## indium aluminum oxide (InAlO3) [R3c, #161], +1% (10-10) biaxial strain
DFT-LDA results
volume: 10.1 Å³ per atom

## niobium molybdenum nitride (NbMo7N8) [P3m1, #156], -3% uniaxial deformation along [0001]
DFT (PBE) results
volume: 10.1 Å³ per atom

## Zr3GeO8 [I-42m, #121]
DFT (PBEsol) results
volume: 10.9 Å³ per atom
observed: volume 10.91 Å³/atom (diffraction)

## SrRuO3 [I4/mcm], -2% biaxial strain in the (001) plane
r2SCAN meta-GGA results
volume: 11.9 Å³ per atom
observed: unstrained SrRuO3 (Pnma): volume 12.08 Å³/atom (diffraction)

## fcc Pd, at 5 GPa
PET-OMat-S (machine-learned potential) results
volume: 14.9 Å³ per atom
observed: Pd (Fm-3m) at ambient pressure: volume 14.75 Å³/atom (diffraction)

## ordered Ge0.25Si0.75O2 [P3, #143], at 1.5 GPa
rigid-ion Morse (force field) results
volume: 17.3 Å³ per atom

## ordered Zr0.5Ti0.5Ge [Pmmn, #59], at 9 GPa
DFT (PBEsol) results
volume: 16.1 Å³ per atom

## tungsten molybdenum tin sulfide (W2MoSnS8) [P-6m2, #187]
PBE+D3(BJ) results
volume: 18.4 Å³ per atom

## intermetallic Mo2Al2Cu [I4mm, #107]
RPBE results
volume: 14.9 Å³ per atom

## CdCl2 [I-42d]
DFT (PBE) results
volume: 34.4 Å³ per atom
observed: CdCl2 (R-3m): volume 24.94 Å³/atom (diffraction)

## ordered Ge0.2Si0.8 [R3m, #160], -1% (10-10) biaxial strain
DFT (PBEsol) results
volume: 20.2 Å³ per atom

## intermetallic TiTa [Cmmm, #65], +0.5% (010) biaxial strain
PET-OMAD-S (machine-learned potential) results
volume: 17.0 Å³ per atom

## PbSnBr2I2 [Pm, #6]
rev-vdW-DF2 results
volume: 38.2 Å³ per atom

## hafnium platinum selenide (HfPtSe4) [P2/m, #10], +0.8% (100) biaxial strain
MACE-MPA-0+D3(BJ) (machine-learned potential) results
volume: 22.9 Å³ per atom

## wurtzite ZnO [P63mc, #186]
r2SCAN meta-GGA results
volume: 11.9 Å³ per atom
observed: volume 11.90 Å³/atom (298 K, diffraction)

## intermetallic AgAu2Sn [F-43m, #216]
DFT (PBEsol) results
volume: 18.5 Å³ per atom

## hexagonal NbB2
DFT (PBE) results
volume: 9.3 Å³ per atom

## B2 HfRu [Pm-3m]
CHGNet 0.3.0 (machine-learned potential) results
volume: 17.1 Å³ per atom
observed: volume 16.77 Å³/atom (diffraction)

## B2 MgSc [Pm-3m, #221]
DFT-LDA results
volume: 21.5 Å³ per atom

## intermetallic NiAl [R-3m, #166], +3% (0001) biaxial strain
SevenNet-l3i5 (machine-learned potential) results
volume: 13.0 Å³ per atom
observed: unstrained NiAl (Pm-3m): volume 11.96 Å³/atom (diffraction)

## SnSi2Ge3 [P3m1, #156], +3% (0001) biaxial strain
GFN1-xTB (tight binding) results
volume: 25.6 Å³ per atom

## Si4Ge3C [Pm, #6]
GFN1-xTB (tight binding) results
volume: 19.8 Å³ per atom

## tantalum niobium molybdenum carbide (Ta2Nb2Mo2C3) [C2/m, #12]
MACE-MPA-0 (machine-learned potential) results
volume: 13.4 Å³ per atom

## SnSi3O8 [P3]
SevenNet-0 (machine-learned potential) results
volume: 18.0 Å³ per atom

## 1T-TiTe2, -1.2% uniaxial deformation along [1-100]
PBE+D3(BJ) results
volume: 25.0 Å³ per atom
observed: unstrained TiTe2 (P-3m1): volume 26.76 Å³/atom (diffraction)

## cubic PbTiO3 [Pm-3m], started as Pmmm
AM05 results
volume: 12.1 Å³ per atom
observed: PbTiO3 (P4mm): volume 12.67 Å³/atom (158 K, diffraction)

## hexagonal GaS
PBE+D4 results
volume: 21.2 Å³ per atom
observed: volume 21.57 Å³/atom (diffraction)

## niobium molybdenum nitride (NbMoN2) [P63/mmc, #194]
PET-OMAD-S (machine-learned potential) results
volume: 10.2 Å³ per atom

## tantalum niobium nitride (TaNb2N3) [P-6m2, #187], +1% uniaxial deformation along [11-20]
DFT (PBEsol) results
volume: 10.7 Å³ per atom

## intermetallic WMoCo2Al4 [Pmm2, #25]
DFT (PBE) results
remark: not the ground state
volume: 13.9 Å³ per atom

## intermetallic TiWRuAl2 [I4mm, #107], -1% uniaxial deformation along [100]
r2SCAN meta-GGA results
volume: 14.7 Å³ per atom

## γ-Co2SiO4, +1.5% (001) biaxial strain
rigid-ion Morse (force field) results
volume: 9.9 Å³ per atom
observed: unstrained Co2SiO4 (Pnma): volume 10.56 Å³/atom (diffraction)